Cs2CuAuCl6 (space group I4/mmm), (100) surface, 3.6 Å film by r2SCAN meta-GGA → γ_surf 0.18 J/m²
CaCu4Sb2 (space group P42/mnm) by r2SCAN meta-GGA → cell volume per atom 18.1 Å3/atom
Ir6Al2B (space group Fm-3m, No. 225) by r²SCAN+rVV10 → calculated energy band gap 0.00 eV
CoCu6Al (space group R-3m, No. 166), (11-20) slab, film 10.1 angstroms in thickness by HSE06 hybrid DFT (remark: doubtful: it includes the strain energy of another functional's geometry) → γ_surf 1.46 J/m²
PbCN2 (space group Pnma, No. 62), sheet, N = 2 layers by r²SCAN+rVV10 → average nearest-neighbor distance 1.505 Å, thickness between the outermost atoms 9.101 Å, average interlayer spacing 5.838 Å
TiRuPtAl (space group P4mm, No. 99), substitutional Mn impurity at the Ti site, 1-in-8 replacement by HSE06 hybrid DFT (remark: doubtful: it includes the strain energy of another functional's geometry) → substitutional energy 0.37 eV
WPd12 (space group Im-3), neutral C interstitial, 26-atom cell by r2SCAN meta-GGA → mean density of states in a window of roughly ±0.4 eV centred on EF 0.843 states/eV per atom
AgNCO (space group P21/m, No. 11), substitutional W impurity at the Ag site, 1-in-8 replacement by rVV10 → calculated HOMO-LUMO gap 0.027 eV
HfAg4Au4 (space group Cm, No. 8) by MACE-MPA-0 (machine-learned potential) → transverse sound velocity vt of the polycrystalline aggregate 1.358 km s⁻¹, ΘD (elastic) 173.5 K
ordered Cs0.5Li0.5I (space group Immm, No. 71), (001) slab, film 8.6 angstroms in thickness by r2SCAN meta-GGA → γ_surf 0.17 J/m²
Nb2W2Mo (space group Fmm2, No. 42), (010) slab, film 6.8 angstroms in thickness by r2SCAN meta-GGA → mean density of states in a window of roughly ±0.2 eV centred on EF 0.957 states/eV per atom
CuNiSbS3 (space group P212121), (010) surface, 11.1 Å film by HSE06 hybrid DFT → electron affinity (EA) 4.46 eV
CaPdBi, (100) film, thickness ≈ 11 Å, indices referred to the ordered cell, Sb substituted for the outermost Bi by r2SCAN meta-GGA → workfunction 4.01 eV
Sc5Ir3 (space group P-1), neutral Ir vacancy (9-fold site), 32-atom cell, Sc-rich by HSE06 hybrid DFT (remark: doubtful: it includes the strain energy of another functional's geometry) → formation energy E_f 0.34 eV
K2TiSnO6 (space group P4mm), Pb substituting for Sn, 1 in 4 by r2SCAN meta-GGA → substitutional energy 2.60 eV
BaPbIn4O8 (space group P2/m, No. 10) by r2SCAN meta-GGA → E_form -1.79 eV per atom
HfNi2B2 (space group I4/mmm, No. 139) by TASK → mean density of states in a window of roughly ±0.4 eV centred on EF 0.483 states/eV per atom
ordered MgIn4.5Ga0.5 (space group P4/mmm, No. 123) by OFR2 (remark: doubtful: it includes the strain energy of another functional's geometry) → E_form -0.01 eV per atom
Cr2MnZnF8 (space group C2/m) by MACE-MPA-0 (machine-learned potential) (remark: not the ground state) → cell volume per atom 13.4 Å3/atom
CsH2I (space group Pmmn, No. 59) by PBEsol+D3(BJ) → cell volume per atom 27.5 Å3/atom
Ag3Te (space group C2/m), neutral Ag vacancy (site 2 of 3), 32-atom cell, Te-rich by HSE06 hybrid DFT (remark: doubtful: it includes the strain energy of another functional's geometry) → formation energy E_f -0.53 eV
YbVO4 (space group I41/amd) by HISS (remark: doubtful: the run may have ended in a false, metastable or unconverged electronic or spin state) → calculated energy band gap 0.00 eV [lab value: optical gap 3.79 eV (at an unstated temperature, by optical absorption, on a single crystal)]
Ti3Co2Ga3 (space group P-62m, No. 189) by PET-OMat-S (machine-learned potential) (remark: without LO-TO splitting) → ω_max(Γ) 253 cm⁻¹
TiSnS2Se2 (space group P3m1, No. 156), substitutional Sb impurity at the Se site (site 3 of 4), 1-in-16 replacement by optB86b-vdW (remark: doubtful: it includes the strain energy of another functional's geometry) → substitutional energy 1.01 eV